Within r2SCAN+D3(BJ)-ATM, CaAg3Ga2 in Cmmm is found to have a V/N of 19.2 Å^3/atom.
Within HSE12, InGa2PAs2 in Imm2 is found to have a V/N of 23.6 Å^3/atom.
Sc4Co in I4/m ((100) biaxial strain, ε = -0.5%) was studied in r2SCAN, where its V/N equals 20.8 Å^3/atom.
ordered Cs0.5Rb2.5AuBr2 in C2/m was studied in PET-OMAD-S (machine-learned potential), where its V/N equals 41.3 Å^3/atom.
Within PET-OMAD-S (machine-learned potential), ordered Ge0.375Si0.625 in R3m (uniaxial strain ε = -0.8% along [0001]) is found to have a V/N of 20.8 Å^3/atom.
AuSbAs2 in I-42d was studied in MACE-MPA-0 (machine-learned potential), where its V/N equals 27.8 Å^3/atom.
Sr2SiO4 in I4/mmm was studied in vdW-DF3-opt2, where its V/N equals 12.0 Å^3/atom.
NbWMo2Se8 in Pmm2 was studied in GFN1-xTB (tight binding), where its V/N equals 18.9 Å^3/atom.
Within OFR2, VFeSb in P63/mmc (remark: doubtful) is found to have a V/N of 14.4 Å^3/atom.
PdInSb in Fmmm was studied in r2SCAN, where its V/N equals 21.2 Å^3/atom.
Pb3ZnSe2Te2 in R3m was studied in PBEsol, where its V/N equals 28.2 Å^3/atom.
Nb3V3C2N4 in P3m1 was studied in MACE-MPA-0 (machine-learned potential), where its V/N equals 10.0 Å^3/atom.
Within rigid-ion Morse (force field), SrCaO2 in I41/amd is found to have a V/N of 15.3 Å^3/atom.
Within rMS-RPBEl, Ga2NAs in P3m1 is found to have a V/N of 17.1 Å^3/atom.
Within r2SCAN, K2CaHfS4 in P2/m is found to have a V/N of 24.6 Å^3/atom.
Within r2SCAN+rVV10, 1T-tin(IV) sulfide ((10-10) biaxial strain, ε = -0.8%) is found to have a V/N of 22.7 Å^3/atom.
Within r2SCAN, ZrNbGa2Sb2 in P4mm is found to have a V/N of 20.5 Å^3/atom.
Ti2WGe2Si4 in C222 was studied in BEEF-vdW, where its V/N equals 14.5 Å^3/atom.
Within MS0, GaAlB3N5 in R3m ((0001) biaxial strain, ε = +0.75%) is found to have a V/N of 7.9 Å^3/atom.
Within PBEsol+D3, ordered In0.5Al0.5P0.5Sb0.5 in Pmm2 is found to have a V/N of 26.4 Å^3/atom.
ordered Ga0.5Al1.5NSb in P3m1 was studied in PBEsol (remark: doubtful: it relaxed to a cell whose proportions differ from the given one's by over 8%), where its V/N equals 17.2 Å^3/atom.
ordered Ba0.2Sr0.8O in C2/m was studied in rigid-ion Morse (force field), where its V/N equals 17.7 Å^3/atom.
Within PBEsol, ordered MgSe0.5Te0.5 in R-3m (uniaxial strain ε = +1% along [1-100]) is found to have a V/N of 23.1 Å^3/atom.
In the lab, Fe3N (P6322) shows a volume of 10.58 Å³/atom (diffraction). Within PBEsol, epsilon-triiron nitride is found to have a V/N of 9.6 Å^3/atom.